rev-vdW-DF2 gives WMo3Se3Te5 in P3m1 (+3.38% shear strain between [1-100] and [0001]) a conduction-band effective mass of 0.46 m_0.

PBE gives K5AgS3 in P-62m (+1% biaxial strain in the (0001) plane) a total energy per atom referenced to zero strain of 0.521 meV atom⁻¹ and a mean in-plane stress (negative in compression) of 0.527 GPa.

rev-vdW-DF2 predicts that β-SnSe in Cmcm has a maximum distance from Sn to its first-shell neighbors of 3.025 Å.

PBE+D3(BJ) gives ZnO an atomic volume of 12 Å^3/atom. In experiments on it, the volume is 11.90 Å³/atom (298 K, diffraction).

PBEsol predicts that TlPbI2Br in P21/m, No. 11 has a calculated Eg of 1.6 eV.

LDA gives Ba2AsTaO6 in Pmm2, No. 25 a calculated Eg of 0.0 eV.

PBE predicts that La3ScO6 in R-3, No. 148 ((11-20) biaxial strain, ε = -1.5%) has a total energy per atom referenced to zero strain of 4.588 meV atom⁻¹ and a mean in-plane stress (negative in compression) of -2.865 GPa.

LDA predicts that IrAl2 in P4/mmm, No. 123 has an electronic density of states near the Fermi level (within about 0.2 eV) of 0.312 states/eV per atom and a mean Fermi speed of 8.686 10⁵ m/s.

PBE+D3(BJ) gives TaWS2Se2 in P3m1, No. 156 ((0001) biaxial strain, ε = -2.4%) an atomic volume of 19 Å^3/atom.

PBEsol predicts that SiO2 in Fddd, No. 70 has a calculated Eg of 5.6 eV. In the lab, SiO2 (phase not stated) shows a band gap of 9.0 eV (indirect).

vdW-DF-cx gives ZrMn4Al8 in I4/mmm, No. 139 (pressure: 6 GPa) a calculated Eg of 0.0 eV.

PBE predicts that HfGeSi4N8 in R3m has a conduction-band effective mass of 0.31 m_0.